Simulation summary

formula, symmetry, case, method, remark, result, measured
TiAgAl2, P4/mmm, -, r²SCAN, -, DOS within ~0.2 eV of EF 0.490 states/eV per atom; ⟨vF⟩ 4.263 10⁵ m/s, -
Zr2TiN, P6_3/mmc, on the lattice of Zr2InN, GGA-PBEsol, -, DOS within ~0.2 eV of EF 0.947 states/eV per atom, -
L12-ordered Pt3Cu, -, -, r²SCAN, doubtful, DOS within ~0.2 eV of EF 0.771 states/eV per atom, -
L12 TiZn3, Pm-3m, -, r²SCAN, -, DOS within ~0.2 eV of EF 0.738 states/eV per atom; ⟨vF⟩ 3.841 10⁵ m/s; intraband plasma frequency ωp (isotropic average) 5.055 eV; ρ × λ (directional average) 9.098 10⁻¹⁶ Ω m², -
CuZn, Pm-3m, on the lattice of AuZn, revPBE, -, DOS within ~0.2 eV of EF 0.293 states/eV per atom; ⟨vF⟩ 13.02 10⁵ m/s, -
fluorite-type platinum dialuminide, Fm-3m, "+4.5% biaxial strain in the (110) plane, other dimensions held", r²SCAN, -, DOS within ~0.2 eV of EF 0.397 states/eV per atom; ⟨vF⟩ 9.982 10⁵ m/s; mean in-plane stress (negative in compression) 11.28 GPa, -
hcp lead, P6_3/mmc, -, GGA-PBE, -, DOS within ~0.2 eV of EF 0.579 states/eV per atom; ⟨vF⟩ 9.906 10⁵ m/s, -
CsCl-type PdCu, -, "+3% biaxial strain in the (110) plane, other dimensions held", DFT-LDA, doubtful, DOS within ~0.2 eV of EF 0.693 states/eV per atom, -
TiNbMoRu, F-43m, -, GGA-PBEsol, -, DOS within ~0.2 eV of EF 0.752 states/eV per atom; ⟨vF⟩ 4.041 10⁵ m/s; Voigt–Reuss–Hill shear modulus 98.05 GPa; E_VRH 257.4 GPa; elastic stiffness coefficient c11 409.9 GPa; elastic stiffness coefficient c12 138.7 GPa, -
MgCu2-type SrAl2, Fd-3m, -, GGA-PBEsol, -, DOS within ~0.2 eV of EF 0.488 states/eV per atom; Voigt–Reuss–Hill shear modulus 39.84 GPa; E_VRH 95.09 GPa; elastic stiffness coefficient c11 101.5 GPa; elastic stiffness coefficient c12 26.77 GPa; elastic stiffness coefficient c44 41.59 GPa, -
AgAl, P3m1, on the lattice of AgIn, BLYP, doubtful, DOS within ~0.2 eV of EF 0.492 states/eV per atom; ⟨vF⟩ 7.961 10⁵ m/s, -
Li (lithium), Fm-3m, -, r²SCAN, -, DOS within ~0.2 eV of EF 0.458 states/eV per atom; ⟨vF⟩ 8.783 10⁵ m/s; intraband plasma frequency ωp (isotropic average) 6.896 eV; ρ × λ (directional average) 9.601 10⁻¹⁶ Ω m², Li (Im-3m): plasma energy 6.4 eV (by fitting optical data)
Ni3AgIn2, P-6m2, -, GGA-PBE, -, DOS within ~0.2 eV of EF 0.573 states/eV per atom, -
Ti2HfCN2, I4mm, -, r2SCAN+SOC, -, DOS within ~0.2 eV of EF 0.303 states/eV per atom; intraband plasma frequency ωp (isotropic average) 5.851 eV; ωp (basal plane) 6.628 eV; intraband plasma frequency ωp (E ∥ c) 3.854 eV; ρ × λ (directional average) 9.825 10⁻¹⁶ Ω m²; basal-plane resistivity scaling figure of merit (ρ0λ) 7.945 10⁻¹⁶ Ω m², -
ScNi2Sn, Fm-3m, on the lattice of ScNi2Ga, r²SCAN, -, DOS within ~0.2 eV of EF 0.534 states/eV per atom; ⟨vF⟩ 4.052 10⁵ m/s; largest on-site spin moment 0.000 μB, -
diamond-cubic Ge, Fd-3m, -, DFT-LDA, -, DOS within ~0.2 eV of EF 0.016 states/eV per atom; ΔE relative to the 2H diamond structure -17.05 meV per atom, -